Within r2SCAN meta-GGA, Y2HgO4 (space group P-3m1, #164) is found to have a magnetic moment of 0.00 μ_B/atom.
HgCd2F6 (space group P-3m1, #164) was studied in r2SCAN+rVV10, where its conduction-band density of states effective mass equals 0.42 m_e, its m*e along the lightest axis equals 0.41 m_e, its heaviest principal electron mass equals 0.48 m_e, its vertical energy gap from the conduction band edge to the next band up equals 2.88 eV, its m*_DOS,h equals 8.07 m_e and its hole effective mass in the lightest direction equals 2.85 m_e.
Rh3Cd2Ge (space group P-3m1, #164) was studied in r2SCAN meta-GGA, where its calculated bandgap energy equals 0.00 eV.
Within VASP (LDA), Al knocked out of Si is found to have an Ed of 8.00 eV, a Frenkel-pair formation energy EFP of 4.87 eV, an activation energy for return of 0.704 eV and a defect-pair relaxation volume V_rel of -19.8 Å3.
strained Al18Ga28In2N48:Sn with ε = −2% was studied in VASP (PBEsol, Makov-Payne), where its depth of the thermodynamic transition level ε(+/−) equals -0.440 eV, its defect correlation energy U equals 0.954 eV and its Franck-Condon ionization energy equals 0.886 eV.
tetragonal zircon BVO was studied in DD-r2SCANH with spin-orbit coupling, where its calculated bandgap energy equals 3.95 eV.
Within DFT (PBE), CsBaPtAu (space group P21/m) is found to have a formation energy of -0.52 eV per atom.
CaHfS3 (space group Pnma) was studied in HSE06 hybrid DFT, where its calculated bandgap energy equals 2.34 eV.
Within DFT (PBE), Y2ScPd (space group Pnma, #62) is found to have an atomic volume of 25.9 Å3/atom.
Within rev-vdW-DF2, TiGeO3 (space group R-3, #148) is found to have a magnetic moment of 0.00 μ_B/atom.
Within HSE06 hybrid DFT, spinel tin(IV) nitride (space group Fd-3m, #227) is found to have a calculated minimum direct band gap of 1.71 eV. As measured, it has a band gap of 1.6 eV (powder, soft X-ray absorption and emission spectroscopy).
Within r2SCAN+rVV10, KAlTe2 (space group I4/mcm, #140) is found to have a mass per unit volume of 4.19 g/cm^3, a ΔE vs. competing phases of -84 meV/atom and an atomization energy per atom of 3.36 eV per atom.
ordered Ba0.75Sr0.25Al2 (space group P4/mmm, #123) was studied in PBEsol, harmonic, where its PBEsol frequency of the lowest zone-center optical mode (imaginary given as negative) equals 44 cm⁻¹, its highest Γ-point phonon frequency without LO-TO splitting (PBEsol) equals 338 cm⁻¹, its lowest phonon frequency at cell-doubling q-points (PBEsol, negative if imaginary) equals 21 cm⁻¹, its most negative phonon frequency (PBEsol, 0 if no imaginary modes) equals 0 cm⁻¹, its upper edge of the PBEsol phonon spectrum equals 342 cm⁻¹ and its ⟨ωph⟩ from PBEsol equals 168 cm⁻¹.
Within vdW-DF3-opt2, SnSb2Te4 (space group R-3m, #166) is found to have a mass per unit volume of 6.41 g/cm^3, a ΔE vs. competing phases of -1 meV/atom and a N(EF) of 0.00 per eV per atom. As measured, SnSb2Te4 (R-3m) has a density of 6.493 g/cm³ (trigonal, calculated from lattice parameters).
the H3CO–Si–O–Si–SH surface dimer was studied in VASP (PBE, half hole), where its oxygen 1s binding-energy shift ΔEB equals 0.15 eV and its ΔEB(Si 2p) of the right atom equals 1.33 eV.
Within r2SCAN meta-GGA, NaB2AsO6 (space group R-3, #148) is found to have a formation energy of -2.08 eV per atom.